DFT results

crystal; space group; system; theory; remark; volume [Å³ per atom]; expt.
HfSnPt2S8; No. 10; -; rVV10; -; 21.2; -
MnAlCl6; No. 12; -; rev-vdW-DF2; -; 22.3; -
WIr5; No. 38; -; DFT-PBEsol; -; 14.3; -
Bi4SSeTe4; No. 160; under uniaxial strain of -2% in the [11-20] direction; r²SCAN+rVV10; -; 32.2; -
Bi2Sb2STe5; No. 10; +1% biaxial strain parallel to (001); r²SCAN+D3(BJ); -; 32.8; -
CdSc2Zr; P4/mmm; +0.75% biaxial strain in the (001) plane; N12; -; 22.4; -
SbScSeTe2; No. 160; -; rev-vdW-DF2; -; 28.7; -
BaSr3Cd4Bi4S2; No. 38; -; SevenNet-l3i5 (machine-learned potential); -; 32.6; -
GeSi8C; No. 160; -; DFT (r2SCAN); -; 18.4; -
ThBi; No. 166; -; DFT-PBEsol; -; 30.0; -
Sr2PtCoSi2; No. 115; -1.6% biaxial strain parallel to (001); MACE-MPA-0 (machine-learned potential); doubtful: it relaxed to a cell whose proportions differ from the given one's by over 8%; 23.6; -
AuInSTe; No. 160; -; DFT (r2SCAN); -; 29.5; -
Hg5Se4Te; No. 160; +3% biaxial strain parallel to (0001); DFT-PBEsol; -; 31.1; -
Bi3S4; No. 166; +1.6% biaxial strain parallel to (0001); r²SCAN+D3(BJ); -; 26.4; -
BaCaPH; No. 186; -; LAK; -; 27.5; -
HgCd6Te7; I-4m2; -; MACE-MPA-0 (machine-learned potential); -; 36.9; -
W3GaC2; No. 194; -2.4% biaxial strain parallel to (0001); PET-MAD-S 1.6 (machine-learned potential); -; 12.1; -
Au2ZnSiSeTe3; No. 1; -; DFT-PBEsol; -; 28.0; -
Ag2CuAu9; No. 12; +1.5% biaxial strain parallel to (100); DFT (r2SCAN); -; 17.2; -
Pb3STeSe; No. 12; -2.4% biaxial strain parallel to (100); r²SCAN+rVV10; -; 29.0; -
TiPt2Al; No. 123; -1% biaxial strain parallel to (001); SCAN; -; 14.2; -
SrPdCl6; No. 166; -; rev-vdW-DF2; -; 25.2; -
Al4NAs3; No. 38; under 4 GPa pressure; DFT (r2SCAN); -; 18.4; -
SnGe3C; No. 44; -; MACE-MPA-0 (machine-learned potential); -; 19.2; -
Mg4In3Ga; No. 123; -; DFT (r2SCAN); -; 21.6; -
VPd5As; P4/mmm; -; DFT (LDA); -; 14.7; -
Cs2RbCuF6; Fm-3m; -; MACE-MPA-0 (machine-learned potential); -; 20.1; -
niobium(II) sulfide (NbS); No. 129; -; vdW-DF3-opt2; -; 15.7; NbS (P-6m2): volume = 15.55 Å³/atom (diffraction)
PbSi6C3Ge4; No. 44; -; DFT (r2SCAN); -; 17.8; -
Cu2HgSnSe2Te2; P1; P1 order with 50% unlike pairs; PET-OMAD-S (machine-learned potential); -; 26.7; -
HfNb6C2N5; No. 44; under 4 GPa pressure; DFT (r2SCAN); -; 10.9; -
RuPd3; No. 221; -; DFT (LDA); -; 13.9; -